Compound & Space group & Case & measured & Functional & Result \\
\hline
WSbBi & C2/m, #12 & - & - & r2SCAN+rVV10 & volume per atom 25.5 Å³/atom \\
MnPtNi$_2$N & P4/mmm, #123 & parallel (FM) spin order & - & LDA & D(E) averaged from about 0.4 eV below to about 0.4 eV above E$_F$ 1.015 states/eV per atom; degree of spin polarisation around E$_F$ 8.02 %; maximum local spin moment 2.500 μ_B \\
Sn$_4$CGe$_3$ & P3m1, #156 & +5.4% [0001]/[1$\bar{1}$00] shear strain & - & HISS & computed VBM–CBM gap 0.00 eV \\
Hf$_2$ZnAl & Pmmm, #47 & - & - & r2SCAN+D3(BJ)-ATM+SOC & formation energy from the elements -0.29 eV/atom \\
MnNi6Cu & P4/mmm & - & - & PBEsol & lowest optical phonon frequency at Γ (imaginary shown as negative) 154.7 cm^-1 \\
Ba$_4$BiO$_6$ & R$\bar{3}$c, #167 & - & - & PBEsol & D(E) averaged from about 0.4 eV below to about 0.4 eV above E$_F$ 0.235 states/eV per atom \\
Sr$_2$Ti$_2$O$_5$ & P4/mmm, #123 & - & - & r2SCAN & volume per atom 13.0 Å³/atom \\
YCoGa$_5$ & P4/mmm, #123 & +2.25% biaxial strain parallel to (001) & unstrained YCoGa5 (P4/mmm): band gap 0 eV (a metal, no gap) & PBEsol & computed VBM–CBM gap 0.00 eV \\
Pb$_3$Sc$_2$O$_6$ & I4/mmm, #139 & - & - & r2SCAN & hole effective mass m$_h$* harmonically averaged over directions 0.972 mₑ \\
MoRh$_3$Co$_2$ & P$\bar{6}$m2, #187 & - & - & r2SCAN & D(E) averaged from about 0.2 eV below to about 0.2 eV above E$_F$ 0.744 states/eV per atom; degree of spin polarisation around E$_F$ -29.37 %; maximum local spin moment 2.058 μ_B \\
ordered Y$_2$Si$_{2.5}$Ge$_{0.5}$ & C2/m, #12 & under uniaxial strain of +0.5% in the [001] direction & - & r2SCAN & D(E) averaged from about 0.2 eV below to about 0.2 eV above E$_F$ 0.256 states/eV per atom; E$_{strained}$ − E$_{unstrained}$ 0.238 meV atom⁻¹; stress along the uniaxial loading direction (positive for tension) 0.554 GPa \\
Sc$_4$PdPt$_3$ & R$\bar{3}$m, #166 & - & - & PBEsol & volume per atom 17.4 Å³/atom \\